otavite (CdCO₃) | r²SCAN (remark: without LO-TO splitting) | highest phonon wavenumber at q = 0 (without LO–TO splitting) 1404 1/cm; vs observed: highest zone-centre phonon = 1393 cm⁻¹ (powder, Raman at ambient conditions)
Ti₂GaC MAX phase [P6₃/mmc] | r²SCAN | volume 14 Å3/atom
AgIn₂AsTe₂ [I4̄m2] | HSE | HSE06 Fermi surface complexity factor for electrons 0.8 | HSE06 electron effective mass along the lightest direction 0.05 m0 | largest principal electron effective mass (HSE06) 0.06 m0 | smallest HSE06-calculated vertical energy difference between the electron band and the next band near the CB edge 1.48 eV | assured Fermi surface complexity factor for electrons from HSE06 0.8 | assured conduction-band density of states effective mass at the HSE06 level 0.05 m0
spinel MgIn₂O₄ | r²SCAN (remark: without LO-TO splitting) | highest phonon wavenumber at q = 0 (without LO–TO splitting) 597 1/cm
ScGaS₃ [Cmc2₁] | AMSET without the carriers' screening of phonons (r2SCAN's bands fitted to HSE06's, with spin-orbit coupling) | relative contribution of polar optical phonons to electron scattering in the pure crystal at 900 K 99 % | AMSET n-type PF_best/PF_worst at 900 K and the optimal doping for the best axis 75.1 | (S²σ)_max along the best-performing axis (n-type, T = 900 K, AMSET) 17.3 μW/(cm K²) | electrical conductivity at an electron concentration of 10¹⁹ cm⁻³ and 900 K (AMSET) 8 S/cm | electron mobility at n = 10¹⁹ cm⁻³ and 900 K (AMSET) 5 cm² V⁻¹ s⁻¹
Mg2VSbO6 [R3] | r2SCAN+U | E_f -2.5 eV per atom
Cs₂V₅O₁₃ [I4mm] | HSE06, on the structure from r2SCAN+U | electronic part of the relative permittivity (ε_el) 3.28
Sc4GeTe3 [C2/m] | r²SCAN | shear modulus μ 42 GPa | tensile modulus 104 GPa
TiW₄ [C2/m] | r²SCAN | volume 16 Å3/atom
kyawthuite (BiSbO₄) | r2SCAN+rVV10 | crystallographic density D_x 8.48 g/cm3 | decomposition energy ΔE_d (compound minus competing phases) -81 meV per atom | cohesive energy E_c 4.38 eV per atom
ordered Ga₀.₂Al₀.₈Sb [Imm2] | r²SCAN | r2SCAN λ_ep at a hole doping of 0.05 h⁺/atom 0.249 | logarithmic average phonon frequency ω_log at 0.05 holes per atom in r2SCAN 15.8 meV | T_c (anisotropic, r2SCAN, 0.05 holes/atom) 0.0 K | r2SCAN-calculated critical temperature for superconductivity at a hole doping level of 0.05 per atom 0.0 K
Bi₂VO₅ [Ama2] | r2SCAN+U | crystallographic density D_x 8.13 g/cm3 | decomposition energy ΔE_d (compound minus competing phases) 112 meV per atom
Cu₂Ta₂O₇ [P1̄] | r2SCAN+U | E_f -2.2 eV per atom
Ag₂SnTe₂S [Cc] | r²SCAN | crystallographic density D_x 5.74 g/cm3 | decomposition energy ΔE_d (compound minus competing phases) 46 meV per atom | cohesive energy E_c 2.92 eV per atom
Li₂Ti₄O₉ [P3̄c1] | a calculation of effective masses (r2SCAN on HSE06's structure, without spin-orbit coupling) | electron density-of-states effective mass 10.65 m0 | DOS effective mass m_d* for holes 11.94 m0 | direction-averaged hole mass 4.11 m0 | minimum energy separation to the next conduction band for states near the CBM 0.00 eV | lightest principal electron mass 3.25 m0 | maximum directional electron effective mass 4.87 m0
V₂SiO₅ [Fddd] | Boltzmann equation in r2SCAN+U | wave-like tunneling fraction of the lattice thermal conductivity at 300 K from the Boltzmann transport equation with r2SCAN+U 6.89 % | mean fractional phonon linewidth ⟨Γ/ω⟩ at T = 300 K from r²SCAN+U 1.4 %
Ti2NbO6 [P42/mnm] | r²SCAN | ΔR between polarizations at 633 nm 4 points | imaginary part of the interband dielectric function averaged over 800–2500 nm 2.7 | average 700–1350 nm optical absorption per particle volume for a small spherical nanoparticle in water 16.8 μm² per μm³ | average 400–700 nm optical absorption per particle volume for a small spherical nanoparticle in water 0.9 μm² per μm³
cinnabar-type HgSe | HSE | calculated minimum vertical gap between the valence and conduction bands 1.49 eV; vs observed: HgSe (F-43m): band gap = 0.0 eV (zero-gap material)
grattarolaite (Fe3O3(PO4)) [R3m] | Boltzmann equation in r2SCAN (remark: without scattering by spins) | κ_L,max/κ_L,min at 300 K (r2SCAN, BTE) 1.01 | lattice thermal conductivity along the least conductive direction at 300 K (r2SCAN) 4.36 W/(m K) | mean κ_lat at T = 300 K obtained by solving the phonon Boltzmann equation with r2SCAN force constants 4.37 W/(m K)
NiMnIn2O6 [P21/c] | Boltzmann equation in the hybrid HSE06 (remark: without scattering by spins) | highest-to-lowest directional ratio of lattice thermal conductivity κ_l at 300 K obtained by solving the BTE with HSE06 1.32 | smallest eigenvalue of κ_lat (HSE06, phonon BTE, T = 300 K) 2.55 W/(m K) | κ_l,avg (HSE06, T = 300 K) 2.96 W/(m K)
In₃O₃(BO₃) [Cm] | at 0 K, r2SCAN | maximum r_ij^S 1.01 pm/V | clamped Pockels figure of merit n³r maximised over direction 7.6 pm/V | largest clamped electro-optic figure of merit n³r/ε with ε along the field 0.72 pm/V
CaSeO3 [P21/c] | r²SCAN | largest eigenvalue of κ_lat (r2SCAN, phonon BTE, T = 300 K) 3.39 W/(m K)
CuAlSnS₄ [Imma] | r²SCAN | E_f -0.8 eV per atom
1T-HfTe₂ [P3̄m1] | rev-vdW-DF2 | crystallographic density D_x 8.03 g/cm3 | decomposition energy ΔE_d (compound minus competing phases) -92 meV per atom | N(E_F) 0.29 per eV per atom
W₂MoMn₃B₄ [Amm2] | r²SCAN | E_f -0.4 eV per atom
spinel CoCr₂O₄ [Fd3̄m] | Boltzmann equation in r2SCAN | proportion of κ_L due to wave-like phonon tunnelling at 300 K (Boltzmann equation, r2SCAN) 1.00 % | mean relative phonon linewidth at 300 K (r2SCAN) 0.5 %
Mg₄Nb₂O₉ [P2₁/c] | HSE | E_f -2.8 eV per atom; vs observed: Mg4Nb2O9 (P-3c1): formation enthalpy = -4424 kJ/mol (powder, DSC heat of reaction of MgO with Nb2O5)
Sr2N [R-3m] | r²SCAN | crystallographic density D_x 3.52 g/cm3 | decomposition energy ΔE_d (compound minus competing phases) -95 meV per atom | cohesive energy E_c 3.48 eV per atom | N(E_F) 0.29 per eV per atom; vs observed: density = 3.547 g/cm³ (X-ray)
BaNd₂ZnO₅ [I4/mcm] | r²SCAN | volume 15 Å3/atom; vs observed: volume = 14.72 Å³/atom (diffraction)
Cu4HfSe4 [I-42m] | r²SCAN | shear modulus μ 31 GPa | tensile modulus 81 GPa
Li₉NS₃ [Pm3̄m] | HSE06+D3 | volume 12 Å3/atom
GeS [Cmcm] | r2SCAN+rVV10 | crystallographic density D_x 3.63 g/cm3 | decomposition energy ΔE_d (compound minus competing phases) 28 meV per atom | cohesive energy E_c 3.84 eV per atom; vs observed: GeS (Pnma): cohesive energy = 715 kJ/mol, or 3.71 eV per atom (heats of formation); GeS (amorphous): density = 3.31 g/cm³ (freshly precipitated powder)